Formula, Space group, System, measured, Theory, Remark, Result
ZrFe4Co, R3m, -, -, EAM (force field), -, bulk modulus B 202 GPa
Ca10MgCd, "I4/mmm, No. 139", -, -, OFR2, -, density of states within about 0.4 eV of the Fermi energy 0.990 states/eV per atom
In2Ga4NP4As, "P1, No. 1", (100) in-plane biaxial strain of +1%, -, PET-OMAD-S+D3(BJ) (machine-learned potential), without LO-TO splitting, highest phonon wavenumber at q = 0 (without LO–TO splitting) 535 cm-1
SrLi2SiTe4, "I-42m, No. 121", (001) in-plane biaxial strain of +2.4%, -, r2SCAN, without LO-TO splitting, highest phonon wavenumber at q = 0 (without LO–TO splitting) 349 cm-1
YGaN2, I-42d, -, -, PBEsol, doubtful, effective mass of electrons 0.59 m₀
BaRu2BGe2, "P4/mmm, No. 123", -, -, HSE06, doubtful: it includes the strain energy of another functional's geometry, E_form -0.51 eV per atom
Zn3MoN4, "Pmn21, No. 31", (001) in-plane biaxial strain of -2%, -, vdW-DF3-opt2, -, theoretical E_g 2.10 eV
Al3GaO4, "P1, No. 1", +1.2% strain applied along the [001] axis, -, PBEsol, -, lowest ω_opt(Γ) (< 0 if imaginary) 142.7 cm-1; ε_∞ (isotropic average) 4.297; orientationally averaged refractive index in the long-wavelength limit 2.073
Al6MoWCo4, I4/mmm, -, -, PBEsol, -, bulk modulus B 186 GPa
HfPtZn, Cmcm, -, -, vdW-DF2, -, density of states within about 0.2 eV of the Fermi energy 0.455 states/eV per atom
calcium ferrite-type CaAl2O4, "Pnma, No. 62", -, "CaAl2O4 (P21/c): formation enthalpy = -2327 kJ/mol, or -3.445 eV/atom (298 K)", r2SCAN, -, E_form -3.30 eV per atom
chalcopyrite CuBSe2, I-42d, "+3% uniaxial strain along [110], other dimensions held", -, MS-PBEl, -, strain energy 6.729 meV/atom; tension-positive uniaxial stress 4.748 GPa
Sc3Se2S, "Immm, No. 71", -1% strain applied along the [001] axis, -, PBEsol, without LO-TO splitting, highest phonon wavenumber at q = 0 (without LO–TO splitting) 373 cm-1
CsPbIrH6, "P3m1, No. 156", -, -, PBEsol, -, elastic-constant Debye temperature T_D 172.0 K
NaInSnF6, "P312, No. 149", -, -, HSE06, -, theoretical E_g 4.01 eV
SrCaMgAsP, "Cmc21, No. 36", -, -, r2SCAN+D3(BJ)-ATM, doubtful: it includes the strain energy of another functional's geometry, E_form -1.30 eV per atom
MgZnPb2As4, "I-4, No. 82", -1.2% strain applied along the [100] axis, -, PET-OMat-S (machine-learned potential), -, strain energy 0.348 meV/atom; tension-positive uniaxial stress -0.342 GPa
Al4P3N, Pm-3m, -, -, TM, -, density of states within about 0.4 eV of the Fermi energy 0.234 states/eV per atom
3R-copper aluminum oxide, -, +0.8% strain applied along the [11-20] axis, unstrained CuAlO2 (R-3m): volume = 10.04 Å³/atom (diffraction), PET-OMat-S (machine-learned potential), -, cell volume per atom 10.3 Å^3/atom
CuSbTe2 (copper antimony ditelluride), "Pnma, No. 62", -, CuSbTe2 (phase not stated): Debye temperature = 175 K, PET-OMAD-S (machine-learned potential), -, Voigt–Reuss–Hill shear modulus 16.41 GPa; polycrystalline Young's modulus (Hill) 42.98 GPa; isotropic Poisson ratio (VRH) 0.310; longitudinal acoustic velocity (polycrystalline average) 3.031 km s⁻¹; transverse wave speed c_T in a polycrystalline solid 1.591 km s⁻¹; elastic-constant Debye temperature T_D 174.0 K
Tl2SeI4, "I4/mmm, No. 139", -, -, PBEsol, -, lowest ω_opt(Γ) (< 0 if imaginary) 21.05 cm-1
CsTlCaBrI3, "Imm2, No. 44", -, -, PBEsol, without LO-TO splitting, highest phonon wavenumber at q = 0 (without LO–TO splitting) 235 cm-1
MAX-phase Ta2GaC, -, -1.2% strain applied along the [1-100] axis, -, WC, -, density of states within about 0.2 eV of the Fermi energy 0.374 states/eV per atom
SnSi7C2Ge6, "Imm2, No. 44", -, -, MACE-MPA-0 (machine-learned potential), -, cell volume per atom 19.3 Å^3/atom